Calculated properties

InGa3Al4N2P6 in Cm | r2SCAN | formation energy: -0.40 eV/atom
AlO in Imm2, -2% biaxial strain in the (010) plane | TASK (remark: doubtful) | mean electron effective mass: 0.59 m_e
Pt2P in P4/mmm | HSE06 | theoretical band gap: 0.00 eV
KGa6 in Pm-3m | PBEsol | bulk modulus: 33 GPa
C18H10F3NO6S4 in P-1, at 3 GPa | PBE0 | theoretical band gap: 2.37 eV
monoclinic Cu2SiS3, biaxial ε∥ = -1.5%, (001) plane | r2SCAN | hole mass (harmonic mean over directions): 0.676 m_e | energy relative to the unstrained cell: 4.480 meV/atom | mean in-plane stress, positive in tension: -2.791 GPa
Ga6AlP3As4 in Imm2 | r2SCAN | theoretical band gap: 1.62 eV
Hf4Ni3Zn in P4/mmm | HSE06 | density of states within about 0.2 eV of the Fermi level: 0.518 states/eV per atom
C14H24Ge2 in C2/m | DSH | theoretical smallest direct gap: 7.780 eV
NbPt in R-3m | PBEsol | volume: 16.0 Å³/atom
CdS in R3m, +1.5% uniaxial strain along [1-100] | TASK | theoretical band gap: 2.65 eV; vs lab value: unstrained CdS (P63mc): band gap = 2.42 eV
Mg3Cd3S4Se2 in P3m1 | PBEsol | formation energy: -0.96 eV/atom